Task: estimate the DFT-PBEsol result for AlBaBr2GaO3 (P-62c).
Answer: volume 19 Å³ per atom

Q: What does DFT-r2SCAN give for NbRu4Ta3 (Pmmm) (at 6 GPa)?
A: The longest distance from Nb to its first shell of neighbours is 3.372 Å and the change in volume is -2.225 %.

Q: What does DFT-HSE06 give for AuGdSn (F-43m) (fixed ScAuSn cell)?
A: The largest spin moment on one atom is 6.890 μB.

Q: What does DFT-r2SCAN give for IrPdSi4Ti2 (Pm)?
A: The volume is 15 Å³ per atom.

Task: estimate the PBE+D3(BJ) result for WZrS2Te2 (Pm).
Answer: volume 23 Å³ per atom

Q: What does DFT (LDA) give for CO2 (P6_222) (at 12 GPa) (remark: doubtful)?
A: The hole mass (harmonic mean over directions) is 1.495 m_e.

Task: estimate the PET-OMAD-S (machine-learned potential) result for Pb2ZrHfO6 (R3m) (+0.8% uniaxial strain along [0001]).
Answer: energy relative to the unstrained cell 0.414 meV/atom and uniaxial stress, positive in tension 1.181 GPa

Q: What does DFT-PBE give for Se6Te2VW3 (P3m1)?
A: The theoretical band gap is 0.0 eV.

Task: estimate the PBE+D3(BJ) result for MgZnCl4 (C2/m).
Answer: volume 22 Å³ per atom

Q: What does PBE+D3 give for ZnSnO2 (P4mm) (remark: doubtful)?
A: The electron effective mass is 0.32 electron masses.

Task: estimate the AM05 result for CoFe2Pd (P4/mmm) (+1.6% uniaxial strain parallel to [100]).
Answer: density of states within about 0.2 eV of the Fermi level 0.746 states/eV per atom, mean Fermi velocity 3.248 10⁵ m/s, spin polarisation near the Fermi level -60.59 % and largest spin moment on one atom 2.851 μB

Task: estimate the SevenNet-0 (machine-learned potential) result for Al2BIn3P6 (Cm) (remark: without LO-TO splitting).
Answer: highest zone-center phonon 560 cm⁻¹

Q: What does AM05 give for NbPtSi2 (Pmmm)?
A: The formation energy is -0.6 eV per atom.

Task: estimate the DFT-r2SCAN result for HfO5W (Pmm2) (+2% biaxial strain in (001), no Poisson relaxation).
Answer: electron effective mass 0.84 electron masses

Q: What does PET-OMat-S (machine-learned potential) give for C2Pb3Si3 (P3m1)?
A: The volume is 20 Å³ per atom.

Task: estimate the PW91 result for hexagonal CdTe.
Answer: theoretical band gap 0.6 eV
In experiments on CdTe (P63mc), the band gap is 1.47 eV (film, UV-Vis absorption).

Task: estimate the DFT-PBEsol result for FeB-type TiSi (Pnma) (+1% biaxial strain in the (100) plane).
Answer: longest distance from Si to its first shell of neighbours 2.740 Å and strain normal to the (100) plane -0.845 %

Q: What does PBE+D3(BJ) give for a two-dimensional structure of Ga2SSe?
A: The electron effective mass is 0.19 electron masses.

Q: What does GFN1-xTB (tight binding) give for Ga4P3As (R-3m)?
A: The volume is 19 Å³ per atom.

Task: estimate the PBE+D3(BJ) result for GaInSe2 (R3m).
Answer: volume 27 Å³ per atom

Q: What does PET-OMat-S (machine-learned potential) give for Ge2SiSn (C2/m) ((001)-plane biaxial strain: -1%)?
A: The volume is 25 Å³ per atom.

Q: What does DFT-HSE06 give for Pb2ZrTiO6 (P4/mmm)?
A: The theoretical band gap is 2.9 eV.

Task: estimate the RPBE result for C2Co3Ni (Pm) ((001)-plane biaxial strain: +1.2%).
Answer: volume 10 Å³ per atom

Task: estimate the DFT-PBE result for Al2Cu7Ga2 (P-6m2).
Answer: lattice constant a 4.156 Å, lattice constant c 10.09 Å, density 7.023 g/cm³, mean distance to the nearest neighbour 2.445 Å, shortest distance from Ga to its first shell of neighbours 2.412 Å and longest distance from Ga to its first shell of neighbours 2.841 Å